Calculated properties

* Ni2PAs (C2/m), (010) surface, 7.0 Å film: r2SCAN (remark: doubtful: it includes the strain energy of another functional's geometry) γ_surf 1.03 J m-2
* ordered Mo0.5W0.5S2 (P-6m2, #187): HSE06@PBE computed largest spacing between adjacent energy levels near the Fermi level 1.333 eV, computed energy gap between occupied and unoccupied states 1.333 eV; vs measured: Mo0.5W0.5S2 (alloy, P63/mmc): band gap 1.4 eV (photoluminescence at ambient conditions)
* TaW (Pm-3m, #221): LDA (remark: doubtful: it includes the strain energy of another functional's geometry) E_f -0.07 eV/atom
* β-Sn3N4(0001) slab, 6.9 Å thick: r2SCAN ionisation energy 5.35 eV; vs measured: Sn3N4 (Fd-3m): ionisation energy 5.9 eV (film)
* InAl4As4Sb (Imm2), (010) surface, 4.1 Å film: PBE ionisation energy 4.99 eV
* Ga2AlSb3(11-20) slab (P3m1, #156), 6.6 Å thick: HSE06@PBE computed minimum direct energy gap 1.018 eV
* GeSb2Te4 (R3m, #160), neutral O interstitial (O_i), supercell of 28 atoms: rev-vdW-DF2 displacement d_max of the most displaced host atom 0.526 Å
* InAlNSb(11-20) slab (P3m1, #156), 9.7 Å thick: PBEsol mean nearest-neighbour distance 2.113 Å, vertical distance between the film's topmost and bottommost nuclei 9.139 Å, min. internuclear distance 1.794 Å